First-principles data

Ti₅V₁₄O₂₄ (space group P-3m1) | r2SCAN+U | magnetisation with spins free to turn 0.00 T | lead of the lowest order, collinear or not, over parallel spins 234 meV per magnetic atom
In₂WO₅(O₂) (space group Pna2₁), spin-paired calculation | r2SCAN+rVV10 | theoretical least direct gap 1.96 eV
V12Ni3Ga4N4S (space group R3) | r2SCAN | bulk modulus 229 GPa
LiAgTe (space group I-4c2), spin-paired calculation | r2SCAN+rVV10 | shear modulus 13.8 GPa | Young's modulus 37.1 GPa
rubidium hexafluorogermanate (space group P4/mmm) | r2SCAN | volume 16.6 Å³/atom; vs measured: Rb2GeF6 (P63mc): volume = 16.35 Å³/atom (diffraction)
LaYSiS₅ (space group P2₁/c) | r2SCAN+rVV10 | energy of formation -1.84 eV/atom
Cs₁₀MoAs₁₄O₃SI₂ (space group P1) | DD-r2SCANH with spin-orbit coupling | excess of the least direct gap over the band gap by DD-r2SCANH 0.04 eV
InZrSbO₆ (space group P2₁) | r2SCAN+rVV10 | energy of formation -2.43 eV/atom
NbCuSiSb (space group Cmcm) | r2SCAN | density 7.66 g/cm³ | energy above competing phases 62 meV/atom | cohesive energy 4.72 eV/atom | states at Fermi level 0.21 per eV per atom
PdHfO₄ (space group Pca2₁) | r2SCAN | volume 11.3 Å³/atom
HfZr₂C (space group C222₁) | r2SCAN | density 8.23 g/cm³ | energy above competing phases 127 meV/atom | cohesive energy 6.79 eV/atom | states at Fermi level 0.76 per eV per atom
Sc₃CrC₄ (space group Immm) | r2SCAN | energy of formation -0.55 eV/atom
zinc thioaluminate (space group Cc) | r2SCAN | volume 22.1 Å³/atom; vs measured: ZnAl2S4 (Fd-3m): volume = 17.88 Å³/atom (diffraction)
K₄Ba₄Ti₃SnRu₄O₂₄ (space group P-43m) | r2SCAN | density 5.85 g/cm³ | energy above competing phases 29 meV/atom | cohesive energy 5.33 eV/atom
lanthanum fluoride (space group Pm-3n) | r2SCAN | theoretical least direct gap 5.41 eV; vs measured: LaF3 (P-3c1): band gap = 9.7 eV
C₄P₂F₁₂ (space group P-1) | G0W0@r2SCAN | theoretical least direct gap by G0W0 with spin-orbit coupling 7.30 eV | theoretical excess of the least direct gap over the band gap by G0W0 with spin-orbit coupling 0.16 eV
HfTaBC (space group Cmcm) | r2SCAN | bulk modulus 267 GPa
MnAuF₃ (space group P4mm) | r2SCAN+U | energy of formation -2.17 eV/atom
HfAl₄GeSb (space group P4/nmm) | r2SCAN | density 5.86 g/cm³ | energy above competing phases 199 meV/atom | cohesive energy 4.01 eV/atom | states at Fermi level 0.29 per eV per atom
CsLiMgH₄ (space group R3m) | r2SCAN | density 2.66 g/cm³ | energy above competing phases 27 meV/atom | cohesive energy 2.25 eV/atom
Y₂BiNiO₆ (space group P1) | r2SCAN+U+rVV10 | energy of formation -2.55 eV/atom
FeSi3 (space group C2/c) | r2SCAN (remark: the magnetic order is undecided) | largest atomic moment 0.18 μB | magnetisation 0.03 T | size of the spin polarisation at Fermi level 65 % | lead of parallel spins over the best other order 0.0 meV per magnetic atom
LuPd₂ (space group Fddd) | the learned potential PET-MAD, at its own relaxed structure and not DFT's | volume in a learned potential, at its own relaxed structure 17.94 Å³ per atom | formation energy in a learned potential, at its own relaxed structures -0.889 eV per atom | energy above rivals in a learned potential, at its own relaxed structures 84 meV per atom
TaMoC (space group C2/m) | r2SCAN | shear modulus 152 GPa | Young's modulus 384 GPa